{"compound": "orthorhombic BN", "space_group": "Fmm2", "system": "+1% uniaxial strain along [010]", "method": "rev-vdW-DF2", "remark": "without LO-TO splitting", "highest phonon wavenumber at q = 0 (without LO–TO splitting) [cm-1]": 1342, "observed": "unstrained BN (hexagonal, AA' stacking, P63/mmc): highest zone-centre phonon 1366 cm⁻¹ (Raman spectroscopy)"}
{"compound": "TiNbMo2", "space_group": "C2/m", "system": "+4.5% shear strain between [001] and [010]", "method": "PET-OMat-S (machine-learned potential)", "remark": "without LO-TO splitting", "highest phonon wavenumber at q = 0 (without LO–TO splitting) [cm-1]": 248}
{"compound": "orthorhombic ZnHgCdSe3", "space_group": "Imm2", "method": "SevenNet-l3i5 (machine-learned potential)", "remark": "without LO-TO splitting", "highest phonon wavenumber at q = 0 (without LO–TO splitting) [cm-1]": 187}
{"compound": "cubic Ga2Li", "space_group": "Fm-3m", "method": "r2SCAN+D3(BJ)", "remark": "without LO-TO splitting", "highest phonon wavenumber at q = 0 (without LO–TO splitting) [cm-1]": 447}
{"compound": "SnSi9", "space_group": "I-4m2", "system": "+1% uniaxial strain along [001], other dimensions held", "method": "DFT-PBEsol", "remark": "without LO-TO splitting", "highest phonon wavenumber at q = 0 (without LO–TO splitting) [cm-1]": 486}
{"compound": "orthorhombic ordered Zr0.5Ti0.5O2", "space_group": "Cmmm", "method": "DFT-PBEsol", "remark": "without LO-TO splitting", "highest phonon wavenumber at q = 0 (without LO–TO splitting) [cm-1]": 784, "observed": "Zr0.5Ti0.5O2 (zirconium titanate, Zr/Ti disordered, Pbcn): highest zone-centre phonon 790 cm⁻¹ (powder, Raman spectroscopy)"}
{"compound": "anatase (TiO2)", "system": "-2% biaxial strain in the (100) plane", "method": "DFT-PBEsol", "remark": "without LO-TO splitting", "highest phonon wavenumber at q = 0 (without LO–TO splitting) [cm-1]": 662, "observed": "unstrained TiO2 (anatase, I41/amd): highest zone-centre phonon 639 cm⁻¹ (powder, Raman)"}
{"compound": "tetragonal AgCoTbB2", "space_group": "I-4m2", "method": "PET-OMat-S (machine-learned potential)", "remark": "without LO-TO splitting", "highest phonon wavenumber at q = 0 (without LO–TO splitting) [cm-1]": 641}
{"compound": "trigonal Al2NP", "space_group": "P3m1", "method": "DFT-PBEsol", "remark": "doubtful: the k-mesh, or the interpolation on it, may be too coarse; without LO-TO splitting", "highest phonon wavenumber at q = 0 (without LO–TO splitting) [cm-1]": 640}
{"compound": "tetragonal BiMgK", "space_group": "P4/nmm", "system": "+1.5% shear strain between [100] and [001]", "method": "DFT-PBE", "remark": "without LO-TO splitting", "highest phonon wavenumber at q = 0 (without LO–TO splitting) [cm-1]": 242}
{"compound": "tetragonal GaIn2PSb2", "space_group": "I-4m2", "system": "+1% uniaxial strain along [001]", "method": "PET-OMAD-S (machine-learned potential)", "remark": "without LO-TO splitting", "highest phonon wavenumber at q = 0 (without LO–TO splitting) [cm-1]": 283}
{"compound": "β-AgI", "space_group": "P63mc", "method": "GFN1-xTB (tight binding)", "remark": "without LO-TO splitting", "highest phonon wavenumber at q = 0 (without LO–TO splitting) [cm-1]": 144, "observed": "AgI (P63mc): highest zone-centre phonon 112 cm⁻¹ (nanostructure, Raman scattering)"}
{"compound": "cubic NbSrO3", "space_group": "Pm-3m", "method": "DFT-r2SCAN", "remark": "without LO-TO splitting", "highest phonon wavenumber at q = 0 (without LO–TO splitting) [cm-1]": 608}
{"compound": "ScIn3C3", "space_group": "P63/mmc", "method": "PET-OMat-S (machine-learned potential)", "remark": "without LO-TO splitting", "highest phonon wavenumber at q = 0 (without LO–TO splitting) [cm-1]": 597}
{"compound": "wurtzite AlN", "method": "DFT-r2SCAN", "remark": "without LO-TO splitting", "highest phonon wavenumber at q = 0 (without LO–TO splitting) [cm-1]": 739, "observed": "AlN (F-43m): highest zone-centre phonon 646 cm⁻¹ (film, infrared spectroscopic ellipsometry)"}
{"compound": "cubic Al4PbMgO8", "space_group": "F-43m", "method": "MACE-MPA-0 (machine-learned potential)", "remark": "without LO-TO splitting", "highest phonon wavenumber at q = 0 (without LO–TO splitting) [cm-1]": 781}
{"compound": "hexagonal ordered K0.5Li0.5Te", "space_group": "P63/mmc", "method": "DFT-PBEsol", "remark": "without LO-TO splitting", "highest phonon wavenumber at q = 0 (without LO–TO splitting) [cm-1]": 195}
{"compound": "rhombohedral BiSb3S2Te4", "space_group": "R3m", "method": "PBE+D3(BJ)", "remark": "without LO-TO splitting", "highest phonon wavenumber at q = 0 (without LO–TO splitting) [cm-1]": 225}
{"compound": "cubic NbTiBa2O6", "space_group": "Fm-3m", "method": "MACE-MPA-0 (machine-learned potential)", "remark": "without LO-TO splitting", "highest phonon wavenumber at q = 0 (without LO–TO splitting) [cm-1]": 608}
{"compound": "ordered W0.5Mo0.5Te2", "system": "freestanding sheet, +0.8% biaxial strain in its plane", "method": "DFT-r2SCAN", "remark": "without LO-TO splitting", "highest phonon wavenumber at q = 0 (without LO–TO splitting) [cm-1]": 282}
{"compound": "trigonal Te", "space_group": "P3121", "method": "PBE+D3(BJ)", "remark": "without LO-TO splitting", "highest phonon wavenumber at q = 0 (without LO–TO splitting) [cm-1]": 127, "observed": "highest zone-centre phonon 142 cm⁻¹ (Raman)"}
{"compound": "P", "space_group": "Cmce", "system": "+1% biaxial strain in the (010) plane", "method": "DFT (LDA)", "remark": "without LO-TO splitting", "highest phonon wavenumber at q = 0 (without LO–TO splitting) [cm-1]": 448, "observed": "unstrained P (orthorhombic A17 black phosphorus, Cmce): highest zone-centre phonon 467 cm⁻¹ (Raman)"}
{"compound": "rhombohedral ordered In0.4Ga0.4Al0.2P", "space_group": "R3m", "method": "GFN1-xTB (tight binding)", "remark": "without LO-TO splitting", "highest phonon wavenumber at q = 0 (without LO–TO splitting) [cm-1]": 390}
{"compound": "CsCl-type TlCa", "space_group": "Pm-3m", "system": "+1.12% shear strain between [001] and [110]", "method": "DFT-PBE", "remark": "without LO-TO splitting", "highest phonon wavenumber at q = 0 (without LO–TO splitting) [cm-1]": 127}
{"compound": "orthorhombic NiAlCo2", "space_group": "Pmmm", "method": "PET-OMat-S (machine-learned potential)", "remark": "without LO-TO splitting", "highest phonon wavenumber at q = 0 (without LO–TO splitting) [cm-1]": 322}
{"compound": "LaYRu4Sb4", "space_group": "C2/m", "method": "MACE-MPA-0 (machine-learned potential)", "remark": "without LO-TO splitting", "highest phonon wavenumber at q = 0 (without LO–TO splitting) [cm-1]": 232}
{"compound": "fluorite-type Al2Cu", "space_group": "Fm-3m", "method": "BLYP", "remark": "without LO-TO splitting", "highest phonon wavenumber at q = 0 (without LO–TO splitting) [cm-1]": 251}
{"compound": "monoclinic ordered ZnS0.25Se0.5Te0.25", "space_group": "Pm", "method": "Stillinger-Weber (force field)", "remark": "without LO-TO splitting", "highest phonon wavenumber at q = 0 (without LO–TO splitting) [cm-1]": 415}
{"compound": "trigonal Al5Cu", "space_group": "P-3m1", "system": "-1.5% uniaxial strain along [0001]", "method": "DFT-r2SCAN", "remark": "without LO-TO splitting", "highest phonon wavenumber at q = 0 (without LO–TO splitting) [cm-1]": 358}
{"compound": "osbornite (TiN)", "method": "DFT-PBE", "remark": "without LO-TO splitting", "highest phonon wavenumber at q = 0 (without LO–TO splitting) [cm-1]": 504}
{"compound": "tetragonal Ta2ScYO8", "space_group": "I-4", "method": "MACE-MPA-0 (machine-learned potential)", "remark": "without LO-TO splitting", "highest phonon wavenumber at q = 0 (without LO–TO splitting) [cm-1]": 781}
{"compound": "NaCl-type ScAs", "system": "+1% biaxial strain in the (001) plane", "method": "DFT (LDA)", "remark": "without LO-TO splitting", "highest phonon wavenumber at q = 0 (without LO–TO splitting) [cm-1]": 263}